Simulation summary

CoPt2Ni5 (space group I4/mmm, no. 139), -0.75% axial strain in the [001] direction
functional: PBEsol+DMFT
highest long-lived on-site d-electron moment in the paramagnetic (PM) phase: 1.588 Bohr magnetons
largest instantaneous d-electron local moment: 1.860 Bohr magnetons

Li3Ga (space group Fm-3m, no. 225)
functional: DFT-PBEsol
atomic volume: 15.5 A^3/atom

C14H14B2N2O12Pt (space group P-1, no. 2)
functional: HSE06+D3(BJ)
theoretical direct gap Eg,dir: 3.046 eV

ScNiO3 (space group R3c, no. 161)
functional: DFT-PBEsol
remark: without LO-TO splitting
top zone-centre optical mode: 582 cm-1

FePt3Pd12 (space group P4/mmm, no. 123), under 10 GPa
functional: MACE-MPA-0 (machine-learned potential)
atomic volume: 14.5 A^3/atom

HgZn3STe3 (space group R3m, no. 160), -0.75% equibiaxial strain in (0001)
functional: Stillinger-Weber (force field)
strain energy per atom: 1.033 meV/atom
average in-plane normal stress (+ tensile, − compressive): -0.848 GPa

rock-salt ZrN (space group Fm-3m)
functional: DFT (r2SCAN)
atomic volume: 12.1 A^3/atom
experimental value: volume = 11.99 Å³/atom (diffraction)

corundum-type In2O3 (space group R-3c), +2.25% shear strain between [0001] and [1-100]
functional: hybrid DFT (HSE06)
theoretical direct gap Eg,dir: 2.760 eV
strain energy per atom: 1.410 meV/atom
σ_shear: 1.496 GPa
experimental value: unstrained In2O3 (bixbyite, Ia-3): band gap = 2.9 eV (direct)

TaMoCo5Rh (space group P4/mmm, no. 123)
functional: MGGAC
theoretical bandgap: 0.00 eV

In2Ga5P7 (space group R3m, no. 160), +1.5% axial strain in the [0001] direction
functional: PET-OMAD-S (machine-learned potential)
strain energy per atom: 1.910 meV/atom
uniaxial stress (tension positive): 1.919 GPa

TiTa4Fe5 (space group P4/mmm, no. 123)
functional: PBEsol+SOC
density of states within about 0.2 eV of the Fermi energy: 0.951 states/eV per atom
highest spin moment of any atom: 1.141 Bohr magnetons
largest magnitude of the atomic orbital moment μL: 0.043 Bohr magnetons

C34H42N6NiS4 (space group P-1)
functional: rVV10
remark: doubtful: the cell isn't fully relaxed
atomic volume: 10.0 A^3/atom
experimental value: volume = 10.96 Å³/atom (296 K, diffraction)

HgMg4Se2Te3 (space group R3m), +1.6% uniaxial strain along [11-20]
functional: DFT (r2SCAN)
harmonic mean of the directional hole effective masses: 0.290 m_0
strain energy per atom: 1.010 meV/atom
uniaxial stress (tension positive): 0.654 GPa

As4GeS8 (space group F-43m)
functional: vdW-DF3-opt2
heat of formation: -0.25 eV atom⁻¹

Zr3Pd3Al2Ga (space group Ama2, no. 40)
functional: DFT (r2SCAN)
heat of formation: -0.81 eV atom⁻¹

MoReS4, atomically thin sheet
functional: WC
density of states within about 0.2 eV of the Fermi energy: 0.589 states/eV per atom